crystal & space group & case & method & remark & result & experiment \\
\hline
C4H9Cl2F3O3PSSb & P21/c & - & r2SCAN+D3(BJ) & doubtful: two programs disagree under rVV10 & lattice constant b 10.94 Å & - \\
Zn$_3$Cd$_3$TeS$_3$Se$_2$ & Cm & - & Stillinger-Weber (force field) & - & volume 25 Å³/atom & - \\
InP & P6$_3$/mmc & - & DFT (r2SCAN) & - & volume 21 Å³/atom & InP (F-43m): volume 25.03 Å³/atom (diffraction) \\
WMgN$_2$ & P6$_3$/mmc & - & MN12-SX & - & calculated smallest direct gap 2.556 eV & - \\
cyclohexasulfur (S) & - & biaxially strained by +2.25% in the (0001) plane, cell otherwise fixed & HSE06+D3 & - & calculated smallest direct gap 3.510 eV; energy relative to the unstrained cell 1.001 meV/atom; mean in-plane stress, positive in tension 0.333 GPa & - \\
Co$_5$Pd$_2$Fe & I4/mmm & at 1.5 GPa & DFT (PBEsol) & - & lattice constant a 3.636 Å; density 10.10 g/cm³; mean distance to the nearest neighbour 2.470 Å; mean distance from the Co site to its 12 nearest neighbours 2.529 Å & - \\
Al$_5$IrTa$_2$ & C2/m & +2.4% [010] uniaxial strain & DFT (PBEsol) & - & density of states within about 0.2 eV of the Fermi level 0.547 states/eV per atom; energy relative to the unstrained cell 5.712 meV/atom; uniaxial stress, positive in tension 4.712 GPa & - \\
Mo$_{10}$Si$_6$C & P-31m & - & PET-OMat-S (machine-learned potential) & - & volume 14 Å³/atom & - \\
YCoAlGa & Cmc21 & - & TM & - & calculated band gap 0.0 eV & - \\
AlGa$_2$Ni$_4$La & R-3m & - & hybrid DFT (HSE06) & - & density of states within about 0.2 eV of the Fermi level 0.478 states/eV per atom & - \\
Ca$_2$GeS$_4$ & P2$_1$/m & - & hybrid DFT (HSE06) & - & calculated band gap 3.3 eV & - \\
As$_4$TeO$_7$ & P-1 & - & mTASK & - & calculated smallest direct gap 2.603 eV & - \\
C6F8O4 & P-1 & - & vdW-DF3-opt2 & - & calculated smallest direct gap 3.027 eV & - \\
In$_2$Ni$_4$Au$_3$ & C2/m & - & DFT (PBEsol) & - & bulk modulus 168 GPa & - \\
CsAuBr2I & I4/mmm & - & PET-OMAD-S (machine-learned potential) & without LO-TO splitting & top optical phonon 218 cm-1 & - \\
SrAsH & R3m & -1.5% (0001) biaxial strain & r2SCAN-L & - & volume 22 Å³/atom & - \\